Calculated properties

Within BEEF-vdW, open-framework Si (Si24) (Cmcm) is found to have a theoretical lowest direct band-gap energy E_dir of 0.746 eV. Experimentally, it has a smallest direct gap of 1.51 eV (single crystal, optical absorption).
Within PBEsol, Y2La2O4TeSe (Amm2) (+1% biaxial strain in the (001) plane) is found to have a theoretical lowest direct band-gap energy E_dir of 2.145 eV.
BeCd3Se2Te2 (Cmm2) was studied in TPSSh, where its theoretical lowest direct band-gap energy E_dir equals 1.662 eV.
Al2BP3 (P3m1) was studied in TASK, where its theoretical lowest direct band-gap energy E_dir equals 1.921 eV.
ordered Hf0.5Zr0.5Br4 (P2) was studied in HSE06+D3, where its theoretical lowest direct band-gap energy E_dir equals 4.107 eV.
Within r²SCAN, ordered Cs0.5K0.5HI2 (I422) (at 1.5 GPa) is found to have a theoretical lowest direct band-gap energy E_dir of 4.223 eV.
t-zirconia was studied in HSE12, where its theoretical lowest direct band-gap energy E_dir equals 6.323 eV. In the lab, ZrO2 (tetragonal, P42/nmc) shows a smallest direct gap of 5.87 eV (film, nanostructure, 5 nm layers in Al2O3 nanolaminate, Al2O3 absorption subtracted, optical transmission and reflection).
CsAuPbTe2 (Cmme) was studied in LDA (remark: doubtful: the gap is so narrow that the bands may be crossed or inverted), where its theoretical lowest direct band-gap energy E_dir equals 0.475 eV.
Within revTPSS, rubidium aluminate (I-42d) is found to have a theoretical lowest direct band-gap energy E_dir of 4.069 eV.
Within HISS, silver hexafluoroantimonate (R-3) (at 3 GPa) is found to have a theoretical lowest direct band-gap energy E_dir of 5.030 eV.
Within PBE0, AlBAs2 (R3m) is found to have a theoretical lowest direct band-gap energy E_dir of 2.082 eV.
Within HSE12, NaK2I2Br (Immm) is found to have a theoretical lowest direct band-gap energy E_dir of 5.241 eV.
Within HSE06, A-lanthanum oxide is found to have a theoretical lowest direct band-gap energy E_dir of 5.405 eV. Experiment gives La2O3 (C-form, Ia-3) an optical gap of 5.6 eV (film, onset of strong absorption, UV absorption edge).
Within MVS, AlZnNO (Pmc2_1) is found to have a theoretical lowest direct band-gap energy E_dir of 3.155 eV.
Within mBJ, BeS (P42/mnm) (+4.5% biaxial strain in the (001) plane, other dimensions held) is found to have a theoretical lowest direct band-gap energy E_dir of 5.328 eV.
Within WC, c-boron phosphide (-1.2% biaxial strain in the (111) plane) is found to have a theoretical lowest direct band-gap energy E_dir of 3.217 eV. As measured, BP (F-43m) has a smallest direct gap of 4.25 eV (film, photo- and electroreflectance).
Sc5AlN6 (Cmmm) was studied in DD-RSH-CAM, where its theoretical lowest direct band-gap energy E_dir equals 1.447 eV.
Within PBEsol, zinc molybdate (P2/c) (-4.5% biaxial strain in the (100) plane, other dimensions held) is found to have a theoretical lowest direct band-gap energy E_dir of 2.189 eV. Experiment gives unstrained ZnMoO4 (wolframite, P2/c) a band gap of 3.22 eV.
MgCd4O5 (I4/m) (+1% biaxial strain in the (100) plane) was studied in HSE06, where its theoretical lowest direct band-gap energy E_dir equals 2.534 eV, its strain energy per atom equals 1.584 meV atom⁻¹ and its avg. in-plane stress (+ = tension) equals 2.012 GPa.
ordered Al1.5Ga0.5S1.5Se1.5 (R3) was studied in PBEsol, where its theoretical lowest direct band-gap energy E_dir equals 1.118 eV.
Within HSE06, CdZn4Te5 (R3m) is found to have a theoretical lowest direct band-gap energy E_dir of 1.851 eV.
α-tin monosulfide (Pnma) (-0.75% uniaxial strain along [010]) was studied in B3PW91, where its theoretical lowest direct band-gap energy E_dir equals 2.273 eV. In experiments on unstrained SnS (orthorhombic, Pnma), the smallest direct gap is 1.3 eV.
Within revTPSS, Al6PAs2Sb3 (P3m1) (-0.75% biaxial strain in the (0001) plane) is found to have a theoretical lowest direct band-gap energy E_dir of 0.571 eV.
SrZnNBr (R-3m) was studied in WC, where its theoretical lowest direct band-gap energy E_dir equals 1.294 eV.
ordered W0.75Mo0.25Se2 (P-6m2) (+2.4% biaxial strain in the (0001) plane) was studied in TASK, where its theoretical lowest direct band-gap energy E_dir equals 1.129 eV.
Within rev-vdW-DF2, 3R-molybdenum ditelluride (R3m) (+3% biaxial strain in the (0001) plane, other dimensions held) is found to have a theoretical lowest direct band-gap energy E_dir of 0.858 eV. In experiments on unstrained MoTe2 (P63/mmc), the smallest direct gap is 1.03 eV (room-temperature photoluminescence).
Within DSH, Zn2Mg2BeTe5 (R3m) (-1.2% uniaxial strain along [1-100]) is found to have a theoretical lowest direct band-gap energy E_dir of 3.131 eV.
Within DSH, TiZnAg2Te4 (I-4) is found to have a theoretical lowest direct band-gap energy E_dir of 1.928 eV.
Within RS-DDH, In4RbI5 (I4/m) is found to have a theoretical lowest direct band-gap energy E_dir of 2.666 eV.
Within HSE06, ordered In0.5Al0.25Ga0.25Se (P1) (+0.8% biaxial strain in the (001) plane) is found to have a theoretical lowest direct band-gap energy E_dir of 1.341 eV.
CsIO3 (Pmn21) was studied in PBEsol (remark: doubtful), where its theoretical lowest direct band-gap energy E_dir equals 2.641 eV. Experiment gives CsIO3 (R3m) a band gap of 4.2 eV (powder).
Within HSE06, BeRb2Cs2AsP (R3m) (+2.25% biaxial strain in the (0001) plane, other dimensions held) is found to have a theoretical lowest direct band-gap energy E_dir of 1.496 eV.